DFT results

Compound  Symmetry  Case  Theory  Remark  Result  lab value
Na2HgGeTe4  I-42m  -  DFT (r2SCAN)  -  E$_f$ -0.5 eV per atom  -
Tl$_2$CoF$_5$  P4/mmm  -  DFT (r2SCAN)  -  net magnetic moment μ 0.0 μ_B/atom  -
Ba$_2$PCl  R$\bar{3}$m  -  a thermal average over PBEsol's bands (fitted to HSE06's)  -  n-type conductivity effective mass 0.50 m_0  -
Cu2CdGeS4  I-42m  -  DD-RSH-CAM with spin-orbit coupling  -  theoretical VBM–CBM gap 2.1 eV  Cu2CdGeS4 (orthorhombic, Pmn21): band gap 2.05 eV
dilithium metasilicate  Cmc2$_1$  -  PBE0  -  net magnetic moment μ 0.0 μ_B/atom  -
GaV2O6  Cm  -  r2SCAN+U  the magnetic order is undecided  net magnetic moment μ 0.1 μ_B/atom  -
K$_2$MnCr$_2$S$_6$  C2/m  -  DFT (r2SCAN)  without scattering by spins  lattice thermal conductivity along the a axis at room temperature from the Boltzmann transport equation with r2SCAN 6.26 W/(m K); r2SCAN lattice thermal conductivity κ$_L$ in the b direction at room temperature from the phonon Boltzmann equation 5.49 W/(m K); κ$_L$,c(300 K) from DFT (r2SCAN) + phonon BTE 2.05 W/(m K); κ$_L$ (avg., isotopically pure, 300 K, r2SCAN-BTE) 4.53 W/(m K); maximum directional lattice thermal conductivity at room temperature from the Boltzmann transport equation with r2SCAN 6.26 W/(m K)  -
Zr$_3$Te$_4$S$_2$  P3m1  -  rev-vdW-DF2  -  theoretical VBM–CBM gap 0.0 eV  -
Sn2Te3  R-3  temperature: 300  Boltzmann equation in r2SCAN+rVV10  -  r2SCAN+vdW average phonon linewidth-to-frequency ratio at room temperature 11.6 %  -
BiThTe  P4/nmm  -  r2SCAN+rVV10, from the optical spectrum  -  intraband plasma frequency 4.36 eV  -
V3Re2Ge  P63/mmc  -  DFT (r2SCAN)  -  E$_f$ -0.2 eV per atom  -
double perovskite barium indium tantalate  -  -  DFT (r2SCAN)  -  modulus of rigidity (G) 89 GPa; Young's modulus 226 GPa  -
B2 ScZn  -  -  HSE06, intrinsic part, bands filled at 300 K  -  HSE06 SHC -32 ħ/e S/cm; HSE06 spin Hall conductivity with spin polarization parallel to the spin current 0 ħ/e S/cm  -
Ba2O  P4/nmm  -  rev-vdW-DF2  -  volume per atom 40 Å^3/atom  -
RbBiO2  C2/c  -  DD-r2SCANH with spin-orbit coupling  -  minimum direct energy gap less the fundamental gap with the dielectric-dependent hybrid DD-r²SCANH 0.00 eV  -
OsLa6NaI12  R-3  -  hybrid DFT (HSE06)  -  theoretical smallest direct gap 1.16 eV; mass density 4.87 g/cm³; decomposition energy (negative if stable) -14 meV/atom  -
chalcopyrite MgSnAs$_2$  -  start: r²SCAN  G₀W₀@r2SCAN  -  smallest direct energy gap from single-shot GW with r²SCAN orbitals and eigenvalues 1.49 eV; r2SCAN-based G0W0 direct–fundamental gap difference 0.00 eV  -
MgZnTeSe  R3m  -  r2SCAN+rVV10  -  bulk modulus B$_0$ 51 GPa  -
AgCd2InS4  Cm  -  Boltzmann equation in the hybrid HSE06  -  ratio of coherences' conductivity κ$_C$ to total lattice thermal conductivity at room temperature (Boltzmann equation, HSE06) 4.21 %; HSE06 Boltzmann-transport lattice thermal conductivity anisotropy (highest/lowest direction) at room temperature 1.36; lattice thermal conductivity along the least conductive direction at room temperature (BTE, HSE06) 1.95 W/(m K); average phonon linewidth-to-frequency ratio at room temperature from the Boltzmann transport equation with HSE06 2.35 %; κ$_l$,avg (HSE06, T = 300 K) 2.22 W/(m K)  -
ScAlCO  P6$_3$mc  -  derived from AMSET without the carriers' screening of phonons (r2SCAN's bands fitted to HSE06's, with spin-orbit coupling), and from the phonons' Boltzmann equation (r2SCAN)  -  ZT_max (n-type, T = 600 K, κ$_{ph}$ scaled from 300 K) 0.0794  -
Na$_4$Tl  I4/m  -  DFT (r2SCAN)  the magnetic order is undecided  maximum atomic magnetic moment μ$_{max}$ 0.14 Bohr magnetons; net magnetization 0.02 T; absolute DOS spin polarization at E$_F$ 19 %; energy of the lowest non-ferromagnetic order relative to the ferromagnetic state 3 meV per magnetic atom  -
Na$_2$MgGeTe$_4$  I$\bar{4}$2m  -  AMSET without the carriers' screening of phonons (r2SCAN's bands fitted to HSE06's, with spin-orbit coupling)  -  AMSET-calculated hole mobility μ$_h$ at 900 K 4 cm²/Vs; (S²σ)_max for hole doping (AMSET, T = 900 K) 10.6 μW/(cm K²); p-type Seebeck coefficient S (10¹⁹ cm⁻³, 900 K, AMSET) 514 μV K⁻¹; p-type zT_max at 900 K for an assumed κ$_{lat}$ 0.69; AMSET hole mobility along the second-best axis at 900 K 5 cm²/Vs; hole POP scattering rate at 900 K (undoped crystal) 460.9 per ps  -
SmSbS  P4/nmm  -  r2SCAN, with independent particles  -  k (film, λ = 365 nm) 1.49; Re(ñ) of the film at 365 nm 2.79  -
Ti$_3$SiO  Cmcm  -  a learned potential, quasi-harmonic to first order, on a structure that the potential relaxed and DFT didn't  -  axial thermal expansivity (1/c)(dc/dT) at room temperature from an ML potential 7.0 ×10⁻⁶ K⁻¹  -
Ag$_2$CdSnSe$_3$S  Pc  -  r2SCAN+rVV10  -  theoretical VBM–CBM gap 0.6 eV  -
CaNiIn2  Cmcm  -  DFT (r2SCAN)  -  mass density 6.49 g/cm³; decomposition energy (negative if stable) 4 meV/atom; cohesive energy (E$_{coh}$) 3.32 eV per atom; N(E$_F$) 0.46 per eV per atom  -
double perovskite Sr$_2$EuSbO$_6$  -  -  Boltzmann equation in r2SCAN  -  relative coherence contribution to the lattice thermal conductivity at room temperature (BTE, r2SCAN) 12.70 %; ⟨Γ/ω⟩ (phonon BTE, r2SCAN, 300 K) 2.82 %  -
wurtz-stannite Li$_2$CdGeS$_4$  -  temperature: 300  DFT (r2SCAN)  -  κ$_L$,c(300 K) from DFT (r2SCAN) + phonon BTE 5.03 W/(m K)  -
Bi$_4$Ta$_2$O$_{11}$  P$\bar{1}$  gap: HSE06, wavelength: 589, thickness: 500  DFT (r2SCAN)  -  theoretical Kane parameter E$_p$ for the transition across the lowest direct bandgap 0.00 eV  -
nickel(II) selenate  Cmcm  temperature: 300  hybrid DFT (HSE06)  without scattering by spins  HSE06 BTE lattice thermal conductivity κ$_L$ in the best-conducting direction at room temperature 9.49 W/(m K); orientation-averaged phonon thermal conductivity at room temperature excluding phonon-isotope scattering (BTE with the HSE06 hybrid functional) 8.14 W/(m K); κ$_L$ along a at room temperature (HSE06, BTE) 9.49 W/(m K); lattice thermal conductivity κ$_b$ at room temperature from HSE06 BTE calculations 8.03 W/(m K); component of the lattice thermal conductivity tensor along c at room temperature (DFT-HSE06, BTE) 6.55 W/(m K)  -
Hf6Os7Al16  Fm-3m  -  DFT (r2SCAN)  -  bulk modulus B$_0$ 176 GPa  -
D03-ordered triiron aluminide  -  compare: structure  RPBE  -  V$_{RPBE}$ 12.21 Å^3/atom; RPBE enthalpy of formation ΔH$_f$ at 0 K -0.179 eV per atom; largest atomic magnetic moment calculated with the RPBE functional 2.45 Bohr magnetons  formation enthalpy -78 kJ/mol, or -0.202 eV/atom (assessed experimental data)